Simulation summary

Crystal	Space group	Case	Functional	Remark	Result	lab value
ordered Sc0.5In0.25Al0.25N	#10	-	MACE-MPA-0+D3(BJ) (machine-learned potential)	-	arithmetic mean of the Voigt and Reuss shear moduli 136.9 GPa; E_Hill 342.1 GPa; Hill-averaged Poisson ratio 0.250; longitudinal wave velocity of the polycrystalline aggregate 8.603 km s⁻¹; aggregate shear-wave velocity V_S 4.969 km s⁻¹; elastic Debye temperature θ_D 743.6 K	-
zinc-blende ZnS	-	-	DFT-PBEsol	-	arithmetic mean of the Voigt and Reuss shear moduli 34.67 GPa; E_Hill 90.74 GPa; single-crystal elastic constant C11 107.1 GPa; single-crystal elastic constant C12 64.99 GPa; single-crystal elastic constant C44 48.41 GPa	shear modulus 31.2 GPa (β), Young's modulus 74.5 GPa (Cleartran), C11 104.6 GPa (single crystal, 300 K), C12 63 GPa (zincblende, 298 K), C44 43.6 GPa (cubic, single crystal)
Al3B5As8	Cm	-	PET-MAD-S 1.6 (machine-learned potential)	-	arithmetic mean of the Voigt and Reuss shear moduli 57.58 GPa; E_Hill 142.0 GPa; Hill-averaged Poisson ratio 0.233; empirical-model Hv 8.694 GPa; longitudinal wave velocity of the polycrystalline aggregate 6.138 km s⁻¹; aggregate shear-wave velocity V_S 3.622 km s⁻¹	-
ScAl3O6	#146	-	SevenNet-l3i5+D3(BJ) (machine-learned potential)	-	arithmetic mean of the Voigt and Reuss shear moduli 116.5 GPa; E_Hill 297.0 GPa; single-crystal elastic constant C11 401.7 GPa; single-crystal elastic constant C12 170.4 GPa; single-crystal elastic constant C13 121.3 GPa; single-crystal elastic constant C33 355.0 GPa	-
MgGeN2	P3m1	-	DFT-PBEsol	-	arithmetic mean of the Voigt and Reuss shear moduli 71.83 GPa; E_Hill 183.8 GPa; single-crystal elastic constant C11 251.4 GPa; single-crystal elastic constant C12 97.85 GPa; single-crystal elastic constant C13 68.17 GPa	-
Ge	-	at 3 GPa	DFT-PBE	-	arithmetic mean of the Voigt and Reuss shear moduli 47.80 GPa; E_Hill 117.5 GPa; single-crystal elastic constant C11 118.4 GPa; single-crystal elastic constant C12 49.24 GPa; single-crystal elastic constant C44 59.37 GPa; Hill-averaged Poisson ratio 0.229	Ge (Fd-3m) at ambient pressure: Young's modulus 129 GPa, C11 128.53 GPa (single crystal, 293 K, high purity), C12 48.3 GPa (single crystal, 298 K, adiabatic), Poisson's ratio 0.207 (isotropic average of measured elastic constants); Ge (diamond cubic, Fd-3m) at ambient pressure: shear modulus 52 GPa (300 K, square root of c44(c11-c12)/2 from single-crystal constants); Ge (diamond, Fd-3m) at ambient pressure: C44 67 GPa (single crystal)
PbSiGe2	#115	-	MACE-MPA-0 (machine-learned potential)	-	arithmetic mean of the Voigt and Reuss shear moduli 16.36 GPa; E_Hill 43.41 GPa; single-crystal elastic constant C11 64.44 GPa; single-crystal elastic constant C12 25.14 GPa; single-crystal elastic constant C13 34.25 GPa; single-crystal elastic constant C33 60.30 GPa	-
MoTaW2	#123	-	SevenNet-0 (machine-learned potential)	-	arithmetic mean of the Voigt and Reuss shear moduli 49.24 GPa; E_Hill 139.6 GPa; single-crystal elastic constant C11 357.3 GPa; single-crystal elastic constant C12 243.2 GPa; single-crystal elastic constant C13 249.4 GPa; single-crystal elastic constant C33 335.6 GPa	-
Au3Al	Pm-3m	-	PET-OMAD-S (machine-learned potential)	-	arithmetic mean of the Voigt and Reuss shear moduli 9.78 GPa; E_Hill 28.70 GPa; single-crystal elastic constant C11 160.0 GPa; single-crystal elastic constant C12 136.5 GPa; single-crystal elastic constant C44 8.68 GPa; Hill-averaged Poisson ratio 0.467	-
AgCu2Ga	#123	-	MACE-MPA-0 (machine-learned potential)	doubtful: it relaxed to a cell whose proportions differ from the given one's by over 8%	arithmetic mean of the Voigt and Reuss shear moduli 18.69 GPa; E_Hill 52.89 GPa; single-crystal elastic constant C11 103.3 GPa; single-crystal elastic constant C12 101.6 GPa; single-crystal elastic constant C13 100.7 GPa; single-crystal elastic constant C33 126.0 GPa	-
3C-SiC	#216	-	DFT (LDA)	-	arithmetic mean of the Voigt and Reuss shear moduli 192.2 GPa; E_Hill 451.0 GPa; single-crystal elastic constant C11 403.0 GPa; single-crystal elastic constant C12 143.8 GPa; single-crystal elastic constant C44 250.3 GPa	shear modulus 168.3 GPa (β, cubic), Young's modulus 430 GPa (β, cubic), C11 395 GPa, C12 142 GPa (cubic), C44 252 GPa (β (zincblende))
CuSn4	#68	-	PET-MAD-S 1.6 (machine-learned potential)	doubtful: it relaxed to a cell whose proportions differ from the given one's by over 8%	arithmetic mean of the Voigt and Reuss shear moduli 17.76 GPa; E_Hill 48.31 GPa; Hill-averaged Poisson ratio 0.360; longitudinal wave velocity of the polycrystalline aggregate 3.366 km s⁻¹; aggregate shear-wave velocity V_S 1.573 km s⁻¹; elastic Debye temperature θ_D 180.6 K	-